DFT results

LaAl2Ge2 (P-3m1) / DFT-r2SCAN / atomic volume: 22.5 Å³/atom [experiment: volume 22.43 Å³/atom (diffraction)]
Zn3PtNi4 (Pmma, #51) / DFT-r2SCAN / atomic volume: 12.0 Å³/atom
Pd20Ce3Si6 (Fm-3m, #225) / DFT-r2SCAN / atomic volume: 16.1 Å³/atom
IrRu2O6 (P321, #150) / DFT-r2SCAN / atomic volume: 10.4 Å³/atom
ZnF3 (Pm-3m, #221) / DFT-r2SCAN / atomic volume: 13.7 Å³/atom
Al8Cu4Gd (I4/mmm, #139) / DFT-r2SCAN / atomic volume: 15.0 Å³/atom
Ga4CuRh3La2 (P-4m2, #115) / DFT-r2SCAN / atomic volume: 18.8 Å³/atom
K3Rb2IO6 (C2/m, #12) / DFT-r2SCAN / atomic volume: 17.9 Å³/atom
Al20V2Pr (Fd-3m, #227) / DFT-r2SCAN / atomic volume: 16.4 Å³/atom
Al5PtNi4 (P4/mmm, #123) / DFT-r2SCAN / atomic volume: 12.3 Å³/atom
MnBaS3 (P63/mmc, #194) / DFT-r2SCAN / atomic volume: 22.3 Å³/atom
yttrium dioxycarbonate (Y2O2(CO3)) (Ama2, #40) / DFT-r2SCAN / atomic volume: 12.1 Å³/atom